{"formula": "In3Al2PSb4", "sg": "Cm", "case": "+3% shear strain between [010] and [001]", "xc": "hybrid DFT (HSE06)", "calculated band gap [eV]": 0.81}
{"formula": "orthorhombic ZnMg3CsPAs2", "sg": "Pmm2", "case": "biaxially strained by -1% in the (010) plane", "xc": "MACE-MPA-0+D3(BJ) (machine-learned potential)", "cell volume per atom [A^3/atom]": 23.7}
{"formula": "γ-GaSe", "sg": "R3m", "xc": "r²SCANh", "calculated lowest direct band-gap energy E_dir [eV]": 1.966, "experiment": "band gap = 2.1 eV (Photoluminescence)"}
{"formula": "rhombohedral Cd3BeS2Te2", "sg": "R3m", "xc": "DFT (r2SCAN)", "elastic stiffness constant C13 [GPa]": 35.42, "elastic stiffness constant C33 [GPa]": 101.8, "elastic stiffness constant C44 [GPa]": 13.98, "Hill-averaged Poisson ratio": 0.343, "aggregate compressional wave velocity VP [km/s]": 3.874, "transverse wave speed cT in a polycrystalline solid [km/s]": 1.894}
{"formula": "cubic Pt6Hf2B", "sg": "Fm-3m", "xc": "GAM", "heat of formation [eV atom⁻¹]": -0.66}
{"formula": "Cu5Ag5Sn2", "sg": "Pmmm", "xc": "DFT (PBEsol)", "electronic density of states near the Fermi level (within about 0.4 eV) [states/eV per atom]": 0.278}
{"formula": "trigonal Pb3SeTe2", "sg": "P-3m1", "xc": "r²SCAN+rVV10", "cell volume per atom [A^3/atom]": 32.4}
{"formula": "Zn7S3SeTe3", "sg": "R3m", "xc": "DFT (PBEsol)", "heat of formation [eV atom⁻¹]": -0.33}
{"formula": "tetragonal Co4EuP3", "sg": "P4/mmm", "case": "biaxially strained by -1% in the (001) plane", "xc": "hybrid DFT (HSE06)", "calculated band gap [eV]": 0.00}
{"formula": "orthorhombic SnAlNi2Co2", "sg": "Pmc2_1", "case": "in the unit cell of Co2Ni2SnSi", "xc": "DFT (PBEsol)", "average nearest-neighbor distance ⟨dNN⟩ [Å]": 2.420, "average distance from the Al site to its 10 nearest neighbors [Å]": 2.497}
{"formula": "monoclinic TiHf2Te6", "sg": "C2/m", "case": "biaxially strained by +1% in the (100) plane", "xc": "HSE06+D3(BJ)", "calculated band gap [eV]": 0.00}
{"formula": "In3Al2Sb4As", "sg": "Imm2", "xc": "DFT (PBEsol)", "K0 [GPa]": 49}
{"formula": "B2SbAs", "sg": "Cm", "case": "+2% uniaxial strain along [100]", "xc": "evGW0@r²SCAN", "calculated lowest direct band-gap energy E_dir [eV]": 1.196}
{"formula": "trigonal cobalticyanic acid", "sg": "P-31m", "xc": "hybrid DFT (HSE06)", "a-axis length [Å]": 6.510, "c-axis length [Å]": 5.531, "density ρ [g cm⁻³]": 1.784, "average nearest-neighbor distance ⟨dNN⟩ [Å]": 1.216, "experiment": "a = 6.43, c = 5.7 Å (trigonal)"}
{"formula": "rhombohedral COSe", "sg": "R3m", "case": "biaxially strained by +1.5% in the (10-10) plane", "xc": "TASK", "remark": "doubtful", "electron effective mass [m0]": 3.02}
{"formula": "monoclinic Al2NiCo", "sg": "P2_1/m", "xc": "hybrid DFT (HSE06)", "heat of formation [eV atom⁻¹]": -0.23}